Cu₂CdSnS₂Te₂ (space group C2)
functional: HSE06
reciprocal of the direction-averaged inverse hole effective mass: 0.267 m₀

MnAu₅ (space group P6̄2m)
functional: vdW-DF-cx
theoretical band-gap energy: 0.0 eV

Na2In3Br4Cl (space group C2/m)
functional: PBEsol
remark: doubtful
conduction-band effective mass: 0.43 m₀

CsLiPtF6 (space group P312)
functional: SevenNet-0 (machine-learned potential)
Hill-averaged shear modulus GH: 10.47 GPa
aggregate Young's modulus Y (VRH): 27.59 GPa
stiffness matrix element C11: 40.08 GPa
stiffness matrix element C12: 20.50 GPa
stiffness matrix element C13: 17.05 GPa
stiffness matrix element C33: 38.32 GPa

Co2RhNi3Mg6 (space group Immm), -1% biaxial strain in the (001) plane
functional: PBEsol
volume per atom: 13 Å³ per atom

SrMg₂H₆ (space group P3̄1m), -0.75% biaxial strain in the (11-20) plane
functional: PBEsol
theoretical band-gap energy: 2.7 eV

CsSn₂F₅ (space group I4/mmm)
functional: WC
conduction-band effective mass: 0.41 m₀

SrTe (space group P63/mmc), at 6 GPa
functional: r²SCAN+D3(BJ)
theoretical band-gap energy: 1.9 eV
measured: SrTe (Fm-3m) at ambient pressure: smallest direct gap 3.6 eV (optical spectroscopy)

La₄S₂TeSeH₄ (space group C2/m)
functional: r²SCAN
min. optical phonon freq. at Γ (imag. as negative): 81.98 cm⁻¹
mean electronic dielectric constant ε∞: 7.321
directionally averaged long-wavelength refractive index: 2.706

Rb₃In₂I₅ (space group C2/m)
functional: HSEsol
theoretical direct gap Eg,dir: 3.172 eV

ScRh₂PtB (space group P4/mmm)
functional: PBEsol
enthalpy of formation: -0.8 eV per atom

Ba2PbGe (space group C2)
functional: PBEsol
volume per atom: 36 Å³ per atom

Rb₂In₂PbSn (space group P4mm), +3.6% shear strain between [001] and [110]
functional: PBEsol
remark: without LO-TO splitting
maximum zone-center phonon frequency (no LO-TO splitting): 135 cm⁻¹

Ba2LaZrO6 (space group C2/m), -1.6% uniaxial strain along [010]
functional: optB88-vdW
DOS within ~0.2 eV of EF: 1.073 states/eV per atom

Ni2AuCd (space group P4/mmm), -0.5% uniaxial strain along [100]
functional: PBEsol
min. optical phonon freq. at Γ (imag. as negative): 89.82 cm⁻¹

Ba3Lu2Se6 (space group I4/mmm)
functional: r²SCAN+D3(BJ)-ATM
remark: without LO-TO splitting
maximum zone-center phonon frequency (no LO-TO splitting): 238 cm⁻¹

ordered AlP₀.₂₅As₀.₇₅ (space group Pmm2), -4.5% uniaxial strain along [001]
functional: PBEsol
remark: without LO-TO splitting
maximum zone-center phonon frequency (no LO-TO splitting): 420 cm⁻¹

TaHf₄VC₃ (space group P3m1)
functional: HSE06
net spin moment: 0.2 Bohr magnetons per atom

MgCuPtZn3 (space group Amm2)
functional: r²SCAN+SOC
volume per atom: 15 Å³ per atom

InGa₂P₂As (space group I4̄m2), at 1.5 GPa
functional: LDA
theoretical direct gap Eg,dir: 0.840 eV

Pd₃Zn (space group R3̄m)
functional: r²SCAN+SOC
volume per atom: 15 Å³ per atom

ZnGa2O4 (space group Cmcm)
functional: LDA
remark: doubtful: it includes the strain energy of another functional's geometry
enthalpy of formation: -1.9 eV per atom

VMo (space group Cmmm)
functional: N12-SX
theoretical band-gap energy: 0.0 eV

ZrPd₂Au (space group Fmmm)
functional: AM05
DOS within ~0.4 eV of EF: 0.338 states/eV per atom

AgCuHgGeSe₄ (space group I4̄), -0.5% biaxial strain in the (100) plane
functional: HSE06
theoretical band-gap energy: 0.4 eV

Sr₂ZnO₂I₂ (space group C2/m)
functional: PBEsol
remark: doubtful
reciprocal of the direction-averaged inverse hole effective mass: 0.758 m₀

SrYZn₂Ga₂ (space group P3̄m1)
functional: TM
remark: doubtful: the cell isn't fully relaxed
volume per atom: 22 Å³ per atom

ordered CaMgSn₀.₅Ge₀.₅ (space group Imma)
functional: MACE-MPA-0 (machine-learned potential)
volume per atom: 26 Å³ per atom

Au₂HgGeS₂Te₂ (space group C2)
functional: PBEsol
remark: doubtful
εs: 17

SrMg₆Al₂ (space group P4/mmm)
functional: PET-OMat-S (machine-learned potential)
compression modulus: 36 GPa

In3AlN3P (space group P3m1)
functional: r²SCAN
remark: without LO-TO splitting
maximum zone-center phonon frequency (no LO-TO splitting): 696 cm⁻¹

KSbTe₂ (space group R3m)
functional: PBEsol
reciprocal of the direction-averaged inverse hole effective mass: 0.774 m₀
Hill-averaged shear modulus GH: 15.37 GPa
aggregate Young's modulus Y (VRH): 39.18 GPa
stiffness matrix element C11: 49.56 GPa
stiffness matrix element C12: 19.23 GPa